| compound | symmetry | case | method | remark | result | observed |
|---|---|---|---|---|---|---|
| Ba2IrCu | R3m | at 1 GPa | HSE03+SOC | - | density of states within about 0.2 eV of the Fermi level 0.402 states/eV per atom; mean Fermi velocity 2.529 10⁵ m/s | - |
| BaPt4Au | P-6m2 | - | GGA-PBEsol | - | calculated band gap 0.0 eV | - |
| H5IrSr2 | No. 107 | - | LDA | without LO-TO splitting | highest zone-center phonon frequency 1973 cm-1 | - |
| BeZnS2 | P-4m2 | +3% biaxial strain in the (001) plane | GGA-PBEsol | - | energy relative to the unstrained cell 10.25 meV/atom; mean in-plane stress, positive in tension 3.389 GPa | - |
| GeMgS2 | No. 186 | - | rVV10 | - | mean electron effective mass 0.41 m_e | - |
| SiP (silicon monophosphide) | No. 164 | (0001)-plane biaxial strain: +1% | MGGAC | - | calculated smallest direct gap 2.486 eV | unstrained SiP (Cmc21): band gap = 1.71 eV |
| quaternary Heusler CoMnNiSn | - | (001)-plane biaxial strain: +1% | r²SCAN | - | lowest optical phonon at the zone centre (negative if imaginary) 187.9 cm⁻¹ | - |
| Ti2TaSn | Fm-3m | - | GGA-PBEsol | - | elastic constant C44 59.92 GPa; Drude plasma energy (mean over directions) 3.618 eV; resistivity times mean free path, ρλ (mean over directions) 12.18 10⁻¹⁶ Ω m²; Poisson's ratio (Hill average) 0.356; longitudinal speed of sound in a polycrystal 4.739 km/s; transverse speed of sound in a polycrystal 2.238 km/s | - |